Computed values

## H₄CrO₂Cl₂ (C2/m, no. 12), FM configuration
PBE0 results
net magnetization: 0.4 μB/atom

## MnS₂ (P6₃mc, no. 186), under biaxial strain of -2.4% in the (0001) plane
r²SCAN+rVV10 results
net magnetization: 1.0 μB/atom

## TlRhCrO₆ (P312, no. 149)
rSCAN results
remark: doubtful: the run may have ended in a false, metastable or unconverged electronic or spin state
net magnetization: 0.1 μB/atom

## Hf3VTe8 (R-3m)
rev-vdW-DF2+SOC results
remark: doubtful
net magnetization: 0.0 μB/atom

## Sr2CoB2O6 (C2/m), +3% biaxial strain in the (001) plane, other dimensions held
DFT-PBEsol results
net magnetization: 0.3 μB/atom

## μ-phase Ta₇Fe₆
WC results
net magnetization: 0.6 μB/atom

## Sc₂CoAl (P4/mmm, no. 123)
DFT-HSE06 results
net magnetization: 0.3 μB/atom

## MnFe₃Ni₁₂ (P4/mmm, no. 123), +1% strain along the [110] axis, no transverse cell relaxation
DFT-HSE06 results
net magnetization: 1.5 μB/atom

## HfCr₂N (Amm2, no. 38)
DFT-r2SCAN results
remark: doubtful
net magnetization: 0.3 μB/atom

## FeSbO4 (I41md)
DFT-r2SCAN results
net magnetization: 0.0 μB/atom

## Fe₂PtNiN (P4/mmm, no. 123)
v2-sregTM results
net magnetization: 1.3 μB/atom

## MnCo₂Ge (Fm-3m, no. 225), under biaxial strain of -1.5% in the (001) plane
DFT (LDA) results
net magnetization: 1.2 μB/atom
expt.: unstrained MnCo2Ge (Heusler, Fm-3m): saturation moment per atom = 1.23 μB

## VCuO₂ (P6₃/mmc, no. 194), keeping the ScCuO₂ lattice
DFT-r2SCAN results
net magnetization: 0.5 μB/atom

## L10 CoPt (P4/mmm, no. 123)
PBEsol+SOC results
net magnetization: 1.1 μB/atom
expt.: net moment = 1.2 μB/atom

## MnFe3Co2Ni2 (Amm2), at 15 GPa
optPBE-vdW results
net magnetization: 1.0 μB/atom

## LaCoGe (P4/nmm, no. 129), under biaxial strain of -0.75% in the (001) plane
rVV10 results
net magnetization: 0.1 μB/atom

## B2 CoSi, +1% strain along the [111] axis, no transverse cell relaxation
DFT-r2SCAN results
net magnetization: 0.5 μB/atom

## Ni₂CoPb (F-43m, no. 216)
AM05 results
net magnetization: 0.2 μB/atom

## LiLa₂FeO₆ (R-3, no. 148), -3% (11-20) biaxial strain, out-of-plane dimension fixed
DFT-PBEsol results
remark: not the ground state
net magnetization: 0.3 μB/atom

## TiNiFe₂Ir₂Al₂ (P-4m2, no. 115)
rSCAN results
remark: not the ground state
net magnetization: 0.7 μB/atom

## VMoSiC₃ (P3m1, no. 156)
mBEEF results
net magnetization: 0.1 μB/atom

## HfFe4Al8 (I4/mmm), at 5 GPa
WC results
net magnetization: 0.3 μB/atom

## Ni₅Co₂Pt₄ (Cm, no. 8), keeping the Ni₅Co₂Cu₄ lattice
DFT-HSE06 results
net magnetization: 0.9 μB/atom

## CrInTe₄ (P2/m, no. 10), under uniaxial strain of -4.5% in the [010] direction
vdW-DF-cx results
net magnetization: 0.0 μB/atom

## TaNb₂MoCo₈ (P3m1, no. 156), P = 10 GPa
rev-vdW-DF2 results
remark: doubtful
net magnetization: 0.0 μB/atom

## Pt₂NiAgCo₈ (P2/m, no. 10)
optB88-vdW results
net magnetization: 1.2 μB/atom

## FePdS₂ (P-6m2, no. 187), P = 16 GPa
DFT-r2SCAN results
remark: doubtful
net magnetization: 0.6 μB/atom

## Fe₂Pt₃Pd₇ (C2/m, no. 12)
DFT-r2SCAN results
net magnetization: 0.8 μB/atom

## C15 ZrMn₂
PBEsol+SOC results
remark: doubtful
net magnetization: 0.5 μB/atom

## Fe₁₃Ge₃ (Pm-3m, no. 221), under uniaxial strain of -0.75% in the [110] direction
DFT-r2SCAN results
net magnetization: 2.1 μB/atom

## Rb4IrS4 (C2/m), on the lattice of Cs4IrS4
PBEsol+SOC results
net magnetization: 0.3 μB/atom

## Fe₂PtAl₃ (P4/mmm, no. 123), +2% strain along the [100] axis, no transverse cell relaxation
SOGGA results
net magnetization: 0.1 μB/atom